{"compound": "Hf4Cu2Al", "space_group": "Cmmm", "method": "DFT-r2SCAN", "theoretical energy gap [eV]": 0.00}
{"compound": "Tl₄Ba₃O₅", "space_group": "R3m", "method": "DFT-HSE06", "theoretical energy gap [eV]": 2.50}
{"compound": "Cr₂VS₄", "space_group": "C2/m", "method": "r2SCAN+rVV10", "theoretical energy gap [eV]": 0.66}
{"compound": "LaLuS3", "space_group": "Cmcm", "method": "DD-RSH-CAM with spin-orbit coupling", "theoretical energy gap [eV]": 1.82}
{"compound": "CoF3", "space_group": "C2/m", "method": "r2SCAN+U", "theoretical energy gap [eV]": 2.40}
{"compound": "RbLi(NO₃)₂", "space_group": "C2", "method": "DFT-HSE06", "theoretical energy gap [eV]": 5.54}
{"compound": "CeRu4B4", "space_group": "P42/nmc", "method": "DFT-r2SCAN", "theoretical energy gap [eV]": 0.00}
{"compound": "La₂CdGeO₆", "space_group": "R3̄", "method": "DFT-HSE06", "theoretical energy gap [eV]": 4.75}
{"compound": "RbCaAlF₆", "space_group": "F4̄3m", "system": "start: r²SCAN", "method": "GW (G0W0@r2SCAN)", "theoretical energy gap [eV]": 12.19}
{"compound": "SrV2O6", "space_group": "C2/m", "method": "r2SCAN+rVV10", "theoretical energy gap [eV]": 2.83}
{"compound": "sodium periodate (NaIO₄)", "space_group": "P2₁/c", "method": "DFT-HSE06", "theoretical energy gap [eV]": 2.85}
{"compound": "Ni₂RhTe₂", "space_group": "P2₁/m", "method": "DFT-PBE", "theoretical energy gap [eV]": 0.00}
{"compound": "Eu₂CdBi₂", "space_group": "Cmc2₁", "method": "DFT-HSE06", "theoretical energy gap [eV]": 0.00}
{"compound": "Rb₂CuAuCl₆", "space_group": "C2/m", "method": "HSEsol", "theoretical energy gap [eV]": 1.62}
{"compound": "Ag₂In₂GeSe₆", "space_group": "Cc", "experiment": "band gap = 1.62 eV (100 K, optical absorption edge)", "method": "r2SCAN+rVV10", "theoretical energy gap [eV]": 0.77}
{"compound": "BaCdSiS₄", "space_group": "I4̄", "method": "DFT-HSE06", "theoretical energy gap [eV]": 3.47}
{"compound": "NaLi₂Zn₃P₃", "space_group": "R3m", "method": "DFT-HSE06", "theoretical energy gap [eV]": 1.88}
{"compound": "K2NaAlAs2", "space_group": "Ibam", "method": "DFT-PBE", "theoretical energy gap [eV]": 1.02}
{"compound": "Tl₂AlF₅", "space_group": "P4/mmm", "method": "DD-r2SCANH with spin-orbit coupling", "theoretical energy gap [eV]": 6.52}
{"compound": "Hf₃RhIr₂Bi₃", "space_group": "P3m1", "method": "DFT-HSE06", "theoretical energy gap [eV]": 0.36}
{"compound": "silicane (SiH)", "space_group": "P3̄m1", "method": "DFT-HSE06", "theoretical energy gap [eV]": 2.81}
{"compound": "Sr2CuInO3S", "space_group": "P4/nmm", "experiment": "band gap = 2.29 eV (powder, diffuse reflectance)", "method": "DFT-HSE06", "theoretical energy gap [eV]": 2.00}
{"compound": "Mn₃Fe₂Se₆", "space_group": "P3̄m1", "method": "DFT-HSE06", "theoretical energy gap [eV]": 0.63}
{"compound": "Cs₂VBr₄", "space_group": "Imma", "method": "r2SCAN+U", "theoretical energy gap [eV]": 3.09}